Simulation summary

trigonal Mg2Ag3In intermetallic (space group P-3m1, No. 164), (10-10) facet, film 8.1 angstroms in thickness by r2SCAN (remark: doubtful) => WF 3.77 eV
orthorhombic PbSe2Sn3Te2 (space group Cmmm, No. 65) by PET-OMAD-S (machine-learned potential) => formation enthalpy -0.35 eV per atom
rhombohedral magnesium gallium aluminum oxide (Mg2GaAl3O8) (space group R3m, No. 160), point defect F_{O} (next to 3 Al and 1 Mg), 1-in-32 replacement by HSE06 => calculated largest gap near E_F 5.141 eV, calculated E_LUMO − E_HOMO 0.000 eV
monoclinic HfS2Se2Sn (space group C2/m, No. 12), point defect Cl_{S} (next to 3 Sn), 1-in-8 replacement by rVV10 (remark: doubtful: it relaxed to a cell whose proportions differ from the given one's by over 8%) => calculated largest gap near E_F 0.413 eV, calculated E_LUMO − E_HOMO 0.000 eV
tetragonal lanthanum rhodium gold arsenide (La2Rh4AuAs3) (space group P-4m2, No. 115), point defect Va_{Rh}^{0} (site 3 of 3), 30-atom supercell, referenced to the pure elements by PBEsol => formation enthalpy -0.44 eV
tetragonal Zr8Au intermetallic (space group I4/mmm, No. 139) by r2SCAN => DOS near E_F (about ±0.2 eV) 1.245 states/eV per atom
Mg4La2PtCu (space group Amm2) by PET-OMAD-S (machine-learned potential) => formation enthalpy -0.39 eV per atom
rhombohedral ordered CoGe0.625Si0.375 (space group R3, No. 146), point defect Co_{Ge}^{0} (site 3 of 3), 32-atom supercell, referenced to the pure elements by r2SCAN+rVV10 => formation enthalpy 0.50 eV
D019 Ir3W (space group P6_3/mmc, No. 194) by LDA (remark: doubtful: it includes the strain energy of another functional's geometry) => formation enthalpy -0.37 eV per atom
orthorhombic CuInS2 (copper indium sulfide) (space group Pna2_1, No. 33) by PET-OMat-S (machine-learned potential) => formation enthalpy -0.49 eV per atom; vs experimental value: CuInS2 (I-42d): formation enthalpy = -221.7 kJ/mol
tetragonal Ac8Mg4NNi4O23 (space group P4mm, No. 99) by r2SCAN => lattice parameter a 7.823 angstrom, lattice constant c 7.828 angstrom
tetragonal Mn3N2 (manganese(II) nitride) (space group P4/mmm, No. 123), point defect Cu_{Mn} (5-fold site), 1-in-24 replacement by r2SCAN (remark: doubtful: a label or description may not fit the structure that was computed) => average of the 5 shortest interatomic distances from the doping site 2.296 angstrom
hexagonal As3TeY4 (space group P6_3/mmc, No. 194), point defect Va_{As}^{0} (site 2 of 2), 48-site supercell by r2SCAN => DOS near E_F (about ±0.4 eV) 0.297 states/eV per atom
V12CuGe3 (space group Pmmm), neutral Cu-on-V antisite (site 3 of 5), 32-atom cell, from the pure elements by PBEsol => formation enthalpy 0.54 eV
rhombohedral Cd6S5Se (space group R3, No. 146), point defect Zn_{Cd} (site 1 of 4), 1-in-12 replacement by LDA => calculated largest gap near E_F 1.008 eV, calculated E_LUMO − E_HOMO 1.008 eV
tetragonal Sr2CaCu2 intermetallic (space group P4/mbm, No. 127), point defect Y_{Ca}, 1-in-6 replacement by r2SCAN => ΔE_sub 0.26 eV